Computed values

AuYS$_{2}$ (R-3m, No. 166)
functional: r²SCAN
remark: without LO-TO splitting
ω$_{max}$(Γ): 405 cm-1

ZnLa$_{2}$Si (Fm-3m, No. 225)
functional: GGA-PBEsol
remark: without LO-TO splitting
ω$_{max}$(Γ): 215 cm-1

CoPd5 (Cmmm)
functional: GGA-PBEsol
remark: without LO-TO splitting
ω$_{max}$(Γ): 234 cm-1

NiHg (Pm-3m, No. 221), -1.5% biaxial strain in the (001) plane
functional: GGA-PBEsol
remark: without LO-TO splitting
ω$_{max}$(Γ): 193 cm-1

Ni$_{4}$PdCo (P3m1, No. 156), +2.4% uniaxial strain along [11-20]
functional: EAM (force field)
remark: without LO-TO splitting
ω$_{max}$(Γ): 305 cm-1

Sn$_{2}$Cs$_{2}$BrCl$_{5}$ (Cm, No. 8)
functional: PET-MAD-S 1.6 (machine-learned potential)
remark: without LO-TO splitting
ω$_{max}$(Γ): 261 cm-1

PtSnS$_{2}$Te$_{2}$ (P2/m, No. 10), -3.6% uniaxial strain along [100], other dimensions held
functional: rVV10
remark: doubtful: it relaxed to a cell whose proportions differ from the given one's by over 8%; without LO-TO splitting
ω$_{max}$(Γ): 276 cm-1

Co$_{2}$NiGeSi$_{2}$ (P4mm, No. 99)
functional: GGA-PBEsol
remark: without LO-TO splitting
ω$_{max}$(Γ): 371 cm-1

BaGa6 (P4/mmm)
functional: GGA-PBEsol
remark: without LO-TO splitting
ω$_{max}$(Γ): 249 cm-1

Ca$_{4}$N$_{2}$ClI (R-3m, No. 166), +2.4% biaxial strain in the (11-20) plane, other dimensions held
functional: SevenNet-l3i5 (machine-learned potential)
remark: without LO-TO splitting
ω$_{max}$(Γ): 386 cm-1

Zn$_{2}$Ni$_{2}$MoTi (P-3m1, No. 164)
functional: SevenNet-0 (machine-learned potential)
remark: without LO-TO splitting
ω$_{max}$(Γ): 226 cm-1

Ir$_{2}$RhTa (P4/mmm, No. 123)
functional: GGA-PBEsol
remark: without LO-TO splitting
ω$_{max}$(Γ): 214 cm-1

HfS$_{3}$ (hafnium trisulfide) (P2$_{1}$/m, No. 11), +3% uniaxial strain along [100], other dimensions held
functional: PET-OMat-S+D3(BJ) (machine-learned potential)
remark: without LO-TO splitting
ω$_{max}$(Γ): 516 cm-1
measured: unstrained HfS3 (P21/m): highest zone-centre phonon 527 cm⁻¹ (298 K, Ag mode, Raman)

SrCuO6I (P312)
functional: HISS
remark: without LO-TO splitting
ω$_{max}$(Γ): 779 cm-1

Nb$_{2}$AlLuO$_{8}$ (Cm, No. 8)
functional: HSE
remark: without LO-TO splitting
ω$_{max}$(Γ): 933 cm-1

Ti2In (Cmcm)
functional: HSE
remark: without LO-TO splitting
ω$_{max}$(Γ): 290 cm-1

YAlO$_{3}$ (yttrium orthoaluminate) (Imma, No. 74), -3% uniaxial strain along [100]
functional: r²SCAN
remark: without LO-TO splitting
ω$_{max}$(Γ): 808 cm-1

Al$_{3}$Pt$_{4}$La (R-3m, No. 166)
functional: HISS
remark: without LO-TO splitting
ω$_{max}$(Γ): 372 cm-1

AuLuO (P4/nmm, No. 129)
functional: GGA-PBEsol
remark: without LO-TO splitting
ω$_{max}$(Γ): 568 cm-1

HgPb$_{2}$ZnS$_{4}$ (P-42m, No. 111), on the lattice of ZnCd2HgS4
functional: GGA-PBEsol
remark: without LO-TO splitting
ω$_{max}$(Γ): 372 cm-1

scheelite lanthanum niobate
functional: GGA-PBEsol
remark: without LO-TO splitting
ω$_{max}$(Γ): 792 cm-1
measured: LaNbO4 (C2/c): highest zone-centre phonon 803 cm⁻¹ (at room temperature, by Raman spectroscopy, on a polycrystal)

ZnSc$_{2}$Nb$_{3}$ (P4/mmm, No. 123)
functional: GGA-PBEsol
remark: without LO-TO splitting
ω$_{max}$(Γ): 218 cm-1

Sn$_{3}$SSe$_{2}$ (C2/c, No. 15), on the lattice of Pb3SSe2
functional: r²SCAN
remark: without LO-TO splitting
ω$_{max}$(Γ): 165 cm-1

Sb2Al3P5 (I-4m2), at 3 GPa
functional: HSE
remark: without LO-TO splitting
ω$_{max}$(Γ): 480 cm-1

BaAl4Ge2Si (P4/mmm)
functional: GGA-PBEsol
remark: without LO-TO splitting
ω$_{max}$(Γ): 360 cm-1

Sn$_{3}$Ge$_{8}$Si (P3m1, No. 156), +4.5% shear strain between [11-20] and [0001]
functional: GFN1-xTB (tight binding)
remark: without LO-TO splitting
ω$_{max}$(Γ): 320 cm-1

RuIrW$_{2}$ (P4/mmm, No. 123)
functional: DFT-LDA
remark: without LO-TO splitting
ω$_{max}$(Γ): 222 cm-1

Sn4SSe3 (R-3m), -1.2% uniaxial strain along [1-100]
functional: PET-OMAD-S (machine-learned potential)
remark: without LO-TO splitting
ω$_{max}$(Γ): 195 cm-1

BiIn$_{2}$SbS$_{6}$ (Pmn2$_{1}$, No. 31), -0.75% biaxial strain in the (100) plane
functional: HSE
remark: without LO-TO splitting
ω$_{max}$(Γ): 338 cm-1

TaLaBa$_{2}$O$_{6}$ (R-3, No. 148), -1% biaxial strain in the (0001) plane
functional: GGA-PBEsol
remark: without LO-TO splitting
ω$_{max}$(Γ): 785 cm-1

BSi$_{2}$As (I-42d, No. 122)
functional: r²SCAN
remark: without LO-TO splitting
ω$_{max}$(Γ): 754 cm-1

CrTaN (P4/nmm, No. 129), on the lattice of ZrCrN
functional: HSE
remark: without LO-TO splitting
ω$_{max}$(Γ): 557 cm-1